First-principles data

Within DFT (r2SCAN), the (100) tetragonal Mn-Ni compound Mn3Ni surface (I4/mmm) (8.7 Å slab) (remark: doubtful) is found to have a magnetic moment of 2.0 μ_B/atom. Within DFT (r2SCAN), a Ba_Y center in rhombohedral YScSb2 (yttrium scandium antimonide) (R-3m) (1 out of 7) is found to have a lattice constant a of 4.316 Å, a length of lattice vector c of 21.15 Å, a ⟨dNN⟩ (dopant site, 6-fold coordination) of 3.286 Å and a lattice volume change on a per-atom basis of 2.866 %. Within rev-vdW-DF2, tetragonal Nb3ON2 (P4/mmm) (remark: doubtful: it includes the strain energy of another functional's geometry) is found to have an E_mix (ref. NbO and NbN, both Pm-3m) of -82.30 meV atom⁻¹. tetragonal V-Pd-Cu compound VPd3Cu2 (P4/mmm) was studied in hybrid DFT (HSE06), where its density of states within about 0.2 eV of the Fermi energy equals 0.547 states/eV per atom. Within DFT (r2SCAN), a v_Sb× center (site 1 of 2) in hexagonal BaSb (barium antimonide) (P-62m) (supercell size: 36 atoms) is found to have a maximum host-atom displacement of 0.608 Å. Within DFT (r2SCAN), a Rb_Ba center (5-fold site) in hexagonal Ba-Al compound Ba5Al6 (P-6m2) (1 out of 15) is found to have a lattice constant a of 6.136 Å, a length of lattice vector c of 11.22 Å, a ⟨dNN⟩ (dopant site, 5-fold coordination) of 3.879 Å and a lattice volume change on a per-atom basis of 1.595 %. Within DFT (r2SCAN), a Bi_Sn center (site 1 of 4) in monoclinic Sn2Ge3 (tin germanide) (Cm) (1 out of 12) is found to have a density of states within about 0.4 eV of the Fermi energy of 0.150 states/eV per atom. Within N12, orthorhombic BeHgZn3Te5 (beryllium mercury zinc telluride) (Imm2) is found to have a calculated minimum direct band gap of 0.874 eV. A B_O center in pyrite-type MgO2 (3.12% B doping) was studied in hybrid DFT (HSE06), where its calculated largest eigenvalue gap in the neighborhood of the Fermi level equals 3.384 eV, its calculated energy gap between occupied and unoccupied states equals 0.000 eV, its net spin magnetic moment per cell equals 1 Bohr magnetons and its maximum local spin moment equals 0.132 Bohr magnetons. Measurements on MgO2 (Pa-3) find an optical gap of 4.41 eV (nanostructure, UV-Vis absorption). Within hybrid DFT (HSE06), the (100) surface of orthorhombic HfO2 (hafnium oxide) (Pmn21) (8.5 Å slab) is found to have a calculated bandgap energy of 4.5 eV. In experiments on bulk HfO2 (phase not stated), the band gap is 5.68 eV. monoclinic Cd3SeTe2 (Cc) was studied in DFT-PBEsol, where its E_f equals -0.4 eV/atom. A neutral Nb-on-Se antisite (site 2 of 3) in a sheet of Nb2Mo3S7Se3 (30-atom cell) was studied in r²SCAN+D3(BJ) (remark: doubtful), where its vacuum work function equals 5.9 eV. A neutral C vacancy (next to 1 Hf and 5 Ta) in HfTa3C4 (Cmmm) (32-atom cell) was studied in DFT-PBEsol, where its density of states within about 0.4 eV of the Fermi energy equals 0.279 states/eV per atom. A Li_In center in delafossite InAgO2 (1 out of 7) was studied in vdW-DF-cx (remark: doubtful: it includes the strain energy of another functional's geometry), where its substitution energy equals 2.2 eV. A Ce_Zr center in rock-salt ZrN (Fm-3m) (1 out of 16) was studied in BEEF-vdW (remark: doubtful: it includes the strain energy of another functional's geometry), where its substitution energy equals 0.7 eV. The (001) surface of orthorhombic RbCu2I3 (rubidium copper iodide) (Pnma) (16.6 Å slab) was studied in hybrid DFT (HSE06), where its EA equals 2.5 eV. Within PET-OMat-S (machine-learned potential), a v_Ru× center (14-fold site) in orthorhombic Ru6GeSi5 (Pmmm) (vs. pure elements, 24 atoms/cell) is found to have a formation enthalpy of 2.1 eV. tetragonal W-Mo-Al compound W5MoAl2 (P-4m2) was studied in PET-OMat-S (machine-learned potential), where its bulk modulus B equals 239 GPa. Within HISS, the (10-10) hexagonal Zr-Pd-Au-Zn compound Zr3PdAu2Zn3 surface (P-62m) (19.3 Å slab) (remark: doubtful: it includes the strain energy of another functional's geometry) is found to have a surface formation energy of 2.0 J m-2. Within HISS, an In_Cd center in tetragonal Ba-Pt-Cd compound BaPt2Cd4 (P42/mnm) (1 out of 16) is found to have a density of states within about 0.4 eV of the Fermi energy of 0.277 states/eV per atom. A Ni_Nb center (7-fold site) in tetragonal Nb5Te4 (niobium telluride) (I4/m) (1 out of 15) was studied in DFT-PBEsol, where its substitution energy equals 0.3 eV. the (110) cubic ZrNH surface (F-43m) (7.0 Å slab) was studied in hybrid DFT (HSE06), where its surface formation energy equals 1.3 J m-2. A W_Y center (site 2 of 2) in cubic Y2O3 (Ia-3) (1 out of 16) was studied in vdW-DF-cx (remark: doubtful: differences from other cells or methods may come from unequal k-meshes, smearings or other settings), where its maximum local spin moment equals 2.091 Bohr magnetons. Within PET-OMat-S (machine-learned potential), a neutral N interstitial in Nb3W3Mo2 (Immm) (32-atom cell, from the pure elements) is found to have a formation enthalpy of -0.1 eV. Within DFT (LDA), the (11-20) surface of BaCaCu2Si2 (P-3m1) (8.2 Å film) (remark: doubtful: it includes the strain energy of another functional's geometry) is found to have a surface formation energy of 1.1 J m-2. Within PET-OMAD-S (machine-learned potential), orthorhombic W-Ru-Ir compound W4Ru3Ir (Fmm2) is found to have an average volume per atom of 15 Å³/atom. O substituting for F in SrMnF6 (R-3m) (1 in 24) was studied in r²SCAN+rVV10 (remark: doubtful), where its substitution energy equals 3.1 eV. Mn2FePtNi4 (P-1) was studied in hybrid DFT (HSE06), where its density of states within about 0.4 eV of the Fermi energy equals 0.308 states/eV per atom, its electron spin polarization in an energy window around EF equals -30.66 % and its maximum local spin moment equals 3.894 Bohr magnetons. Within DFT (r2SCAN), a Ca_Bi× center in tetragonal Ca-Ga-Bi compound Ca2GaBi4 (I4/mmm) (supercell size: 28 atoms) is found to have a mean radial displacement of the defect's first coordination shell (positive outward) of 0.083 Å and a maximum host-atom displacement of 0.346 Å. rhombohedral Rh-Zn-Sn compound Rh2ZnSn4 (R-3m) was studied in hybrid DFT (HSE06), where its density of states within about 0.4 eV of the Fermi energy equals 0.345 states/eV per atom. the (110) tetragonal Mg-La-Al compound MgLa2Al surface (P4/mmm) (10.7 Å slab) was studied in vdW-DF-cx (remark: doubtful: the cells may differ in a second way, such as a distortion that only some of them made, so their differences needn't come from the stated change), where its vacuum work function equals 3.1 eV. A (11-20)-cut slab of Ag-Zn-Ga compound AgZnGa (≈9-Å-thick layer) was studied in DFT (LDA) (remark: doubtful), where its density of states within about 0.2 eV of the Fermi energy equals 0.319 states/eV per atom.